Computed values

compound & symmetry & case & functional & remark & result & observed \\
\hline
PtSr$_{4}$O$_{6}$ & R-3c & +2% uniaxial strain along [1-100], other dimensions held & GGA-PBEsol & - & energy relative to the unstrained cell 2.533 meV/atom; uniaxial stress, positive in tension 3.016 GPa & - \\
WSSe & R3m & - & DFT-LDA & - & elastic constant C33 61.69 GPa; elastic constant C44 26.79 GPa; Poisson's ratio (Hill average) 0.199 & - \\
TaNb3O8 & Cmmm & - & r²SCAN & - & volume 11.8 Å³/atom & - \\
Sn$_{2}$GeSi & P3m1 & - & GGA-PBE & - & volume 29.3 Å³/atom & - \\
IrRu$_{3}$ & P-3m1 & -1% biaxial strain in the (11-20) plane & SCAN & - & density of states within about 0.2 eV of the Fermi level 0.742 states/eV per atom & - \\
Ge$_{4}$C & C2/m & - & AM05 & - & density of states within about 0.2 eV of the Fermi level 0.077 states/eV per atom & - \\
TiZrHf$_{2}$O$_{8}$ & P-4m2 & - & GGA-PBEsol & - & lattice constant a 3.520 Å; lattice constant c 10.27 Å; density 8.146 g/cm³; mean distance to the nearest neighbour 2.022 Å & - \\
SnPbLi$_{2}$ & P4/mmm & - & PBE+D3 & doubtful: the k-mesh, or the interpolation on it, may be too coarse & density of states within about 0.2 eV of the Fermi level 0.389 states/eV per atom; mean Fermi velocity 10.16 10⁵ m/s & - \\
L12 Fe$_{3}$Al & - & - & GGA-PBEsol & without LO-TO splitting & top optical phonon 370 cm-1 & - \\
Cd$_{4}$MgSe$_{3}$Te$_{2}$ & R3m & - & PW91 & - & mean electron mass 0.07 m_e & - \\
Ge5SiN8 & I-4 & +1.5% biaxial strain in the (001) plane & MACE-MPA-0+D3(BJ) (machine-learned potential) & - & energy relative to the unstrained cell 4.166 meV/atom; mean in-plane stress, positive in tension 4.009 GPa & - \\
Hg$_{2}$CdMg$_{2}$Se$_{5}$ & I-4m2 & - & MACE-MPA-0 (machine-learned potential) & - & volume 29.3 Å³/atom & - \\
SnIn$_{5}$ & C2/m & +0.75% biaxial strain in the (010) plane & GGA-PBEsol & - & volume 25.9 Å³/atom & - \\
Si$_{2}$GeO$_{6}$ & C222 & +0.8% biaxial strain in the (001) plane & rigid-ion Morse (force field) & - & energy relative to the unstrained cell 0.774 meV/atom; mean in-plane stress, positive in tension 1.037 GPa & - \\
In3AlN4 & Pc & +1% biaxial strain in the (001) plane & MACE-MPA-0 (machine-learned potential) & - & volume 14.7 Å³/atom & - \\
Ga$_{3}$InSb$_{4}$ & P3m1 & - & MACE-MPA-0 (machine-learned potential) & - & elastic constant C44 21.01 GPa & - \\
TiO$_{2}$-II & - & - & GGA-PBE & - & hole mass (harmonic mean over directions) 1.528 m_e & TiO2 (anatase, I41/amd): hole mass = 0.8 m_e (298 K) \\
ZnGeN2 & R3m & - & PBEsol0 & - & calculated smallest direct gap 1.282 eV & ZnGeN2 (Pna21): band gap = 3.42 eV (powder) \\
Mo$_{2}$WSi$_{6}$ & C222 & +2% uniaxial strain along [100] & GGA-PBEsol & without LO-TO splitting & top optical phonon 424 cm-1 & - \\
ideal beta-cristobalite GeO$_{2}$ & - & - & B3LYP & - & calculated band gap 4.57 eV & GeO2 (rutile, P42/mnm): band gap = 4.68 eV (10 K, optical absorption) \\
NiCoSi$_{4}$ & R-3m & +0.75% uniaxial strain along [11-20] & r²SCAN & - & density of states at the Fermi level 0.184 states/eV per atom & - \\
SiGeO$_{4}$ & F-43m & - & GGA-PBE & - & mean electron mass 0.46 m_e & - \\
CSi$_{3}$O$_{8}$ & Cmmm & - & GGA-PBEsol & without LO-TO splitting & top optical phonon 959 cm-1 & - \\
AgTi & P4/nmm & on the lattice of TiCu & GGA-PBEsol & - & calculated band gap 0.00 eV & - \\